DFT-r2SCAN run on NpCo₂Ge₂ in I4/mmm (remark: doubtful: the cell isn't fully relaxed) finished: energy of formation = -0.39 eV per atom
HSE12 run on Lu₅N₃O₃ in Pmm2 finished: theoretical band gap = 3.71 eV
DFT (LDA) run on MnFeS2 in P-4m2, -1.5% biaxial strain in the (001) plane, other dimensions held (remark: not the ground state) finished: density of states within about 0.2 eV of the Fermi level = 1.100 states/eV per atom, mean Fermi velocity = 2.122 10⁵ m/s, spin polarisation near the Fermi level = -13.80 %, largest spin moment on one atom = 0.169 μB
PET-OMat-S (machine-learned potential) run on ZrMo₂Mn in F-43m finished: lowest optical phonon at the zone centre (negative if imaginary) = 200.2 cm⁻¹
WC run on La₃Cu in Cmcm finished: density of states within about 0.2 eV of the Fermi level = 1.190 states/eV per atom
DFT-PBEsol run on CsMnVCl6 in P312 finished: volume = 29.7 Å³ per atom
optPBE-vdW run on NbSn₂Se₂Te₄ in P3m1 finished: volume = 29.2 Å³ per atom
DFT-r2SCAN run on Ti₂Cu₃Ag₃ in Pmm2 finished: lattice constant a = 4.479 Å, lattice constant b = 5.703 Å, lattice constant c = 4.662 Å, density = 8.507 g/cm³, mean distance to the nearest neighbour = 2.679 Å, shortest distance from Ti to its first shell of neighbours = 2.692 Å
DFT-r2SCAN run on YLuAl₂O₆ in P-3m1, +1% uniaxial strain along [1-100] finished: volume = 11.6 Å³ per atom
DFT (LDA) run on orthorhombic germanium(II) sulfide, +5.4% shear strain between [010] and [001] (remark: doubtful: it relaxed to a cell whose proportions differ from the given one's by over 8%) finished: median energy of the optical transitions = 3.140 eV, energy relative to the unstrained cell = 10.38 meV/atom, shear stress = 3.228 GPa
optB88-vdW run on Na₂ScFeO₄ in P2/m finished: net moment = 0.61 μB per atom
DFT-HSE06 run on VAg4 in C2/m finished: net moment = 0.00 μB per atom
optB86b-vdW run on ZrTaSe2Te2 in P-3m1, at 0.5 GPa finished: density of states within about 0.2 eV of the Fermi level = 0.488 states/eV per atom
PET-OMat-S (machine-learned potential) run on BaPbAu2As2 in P-3m1 finished: elastic constant C44 = 24.73 GPa, Poisson's ratio (Hill average) = 0.302, longitudinal speed of sound in a polycrystal = 3.109 km/s, transverse speed of sound in a polycrystal = 1.657 km/s, elastic Debye temperature = 185.4 K
PBEsol+DMFT run on SrNiIrSn₂ in P4/nmm finished: largest lasting moment of a d shell in the paramagnet = 0.059 μB, largest instantaneous moment of a d shell = 0.914 μB, mass enhancement of the quasiparticles = 1.097
DFT-PBEsol run on Cs3Na6SbAs2O12 in I222, +3% shear strain between [010] and [001] finished: mean electron mass = 0.49 electron masses
MACE-MPA-0 (machine-learned potential) run on MnTaNb in P3m1 (remark: without LO-TO splitting) finished: top optical phonon = 201 cm⁻¹
rev-vdW-DF2+SOC run on MnCl3 in R-3 finished: largest spin moment on one atom = 3.671 μB, largest orbital moment on one atom, in size = 0.002 μB
DFT-r2SCAN run on Ca₂WSeO₈ in P2/c, +2.25% uniaxial strain along [100], other dimensions held finished: theoretical band gap = 4.36 eV
PET-OMat-S (machine-learned potential) run on FeCoPd4Ni10 in C2/m, +1% uniaxial strain along [010] finished: energy relative to the unstrained cell = 0.706 meV/atom, uniaxial stress, positive in tension = 1.864 GPa
DFT-PBEsol run on PtPdNi₆Si₄ in Pm finished: density of states within about 0.4 eV of the Fermi level = 0.363 states/eV per atom
DFT-PBEsol run on Ag2CuSnS4 in I-42m finished: energy of formation = -0.24 eV per atom
WC run on Sc₃CuAu in P2/m finished: density of states within about 0.2 eV of the Fermi level = 1.066 states/eV per atom
DFT-PBEsol run on corundum-type diindium trisulfide, -0.75% uniaxial strain along [0001] finished: volume = 21.9 Å³ per atom [lab value: unstrained In2S3 (R-3c): volume 21.83 Å³/atom (diffraction)]